Calculated properties

## rhombohedral MnZnCr3AlSe8 (space group R3m)
vdW-DF2 results
largest spin moment on one atom: 4.085 μB

## LuVO3 perovskite, P = 10 GPa
r²SCAN results
largest spin moment on one atom: 1.829 μB
measured: LuVO3 (distorted perovskite, Pnma) at ambient pressure: ordered moment 1.18 μB (for V, 4.2 K, neutron diffraction)

## orthorhombic LiMgFeO3 (space group Imm2)
SCAN results
largest spin moment on one atom: 4.051 μB

## orthorhombic Mn2Co3NiAu2N (space group Fmm2)
HSEsol results
largest spin moment on one atom: 3.665 μB

## orthorhombic Zn2MnPN4 (space group Amm2)
r2SCAN-L results
largest spin moment on one atom: 3.511 μB

## rhombohedral CrGaF6 (space group R-3)
MN15 results
largest spin moment on one atom: 2.903 μB

## CoNb2O6 (space group P42/mnm)
HSE06 results
largest spin moment on one atom: 2.708 μB

## HfMnIrGe (space group F-43m), on the lattice of TiMnIrGe
LDA (VWN) results
largest spin moment on one atom: 0.000 μB

## trigonal LaNiO6Br (space group P312), at the lattice parameters of LaNiO6I
LDA+U results
largest spin moment on one atom: 1.757 μB

## cubic Sr3IrO6 (space group Fm-3m)
HSE06 results
largest spin moment on one atom: 1.758 μB

## tetragonal Fe3Pd4Si (space group I4/mmm)
r²SCAN results
remark: not the ground state
largest spin moment on one atom: 3.297 μB

## tetragonal potassium manganese trifluoride (space group I4/mcm), +3% [001] uniaxial strain, lateral dimensions fixed
HSE06 results
remark: not the ground state
largest spin moment on one atom: 4.655 μB
measured: KMnF3 (Pnma): ordered moment 4.8 μB (for Mn, give or take 0.2, at 10 K, by neutron diffraction, on a powder)

## orthorhombic vanadium monotelluride (space group Cmcm), (001) in-plane biaxial strain of +2%
PBEsol results
largest spin moment on one atom: 1.761 μB
energy relative to the unstrained cell: 4.926 meV/atom
mean in-plane stress, positive in tension: 2.027 GPa

## monoclinic Hf2MnSe3S3 (space group Cm)
HSE06 results
largest spin moment on one atom: 3.726 μB

## monoclinic CrInTe4 (space group P2/m), -4.5% [010] uniaxial strain, lateral dimensions fixed
M06-SX results
largest spin moment on one atom: 3.301 μB

## triclinic AgMnO2 (space group P-1)
LDA+U results
largest spin moment on one atom: 3.651 μB

## Na6CrFeSi2C2O14 (space group Pm)
PBEsol results
remark: not the ground state
largest spin moment on one atom: 3.848 μB

## rhombohedral ScCr2AlO6 (space group R3)
WC results
largest spin moment on one atom: 2.735 μB

## VMo2Se2Te4 (space group P3m1)
PBEsol results
largest spin moment on one atom: 1.377 μB

## cubic Sr2HfMoO6 (space group Fm-3m), at the lattice parameters of Ba2HfMoO6
MN12-SX results
largest spin moment on one atom: 1.821 μB

## monoclinic MgV2P2O10 (space group C2/m), +2% [010] uniaxial strain, lateral dimensions fixed
PBEsol results
largest spin moment on one atom: 0.675 μB
energy relative to the unstrained cell: 3.763 meV/atom
uniaxial stress, positive in tension: 5.170 GPa

## trigonal RaCrSeO6 (space group P312), P = 6 GPa
HSEsol results
largest spin moment on one atom: 2.206 μB

## trigonal MnAs2O6 (space group P-31m)
r2SCAN+SOC results
largest spin moment on one atom: 4.589 μB
largest orbital moment on one atom, in size: 0.001 μB

## Cr3MnSe8 (space group R-3m), -1.5% biaxial strain in the (0001) plane
HSE06 results
largest spin moment on one atom: 3.595 μB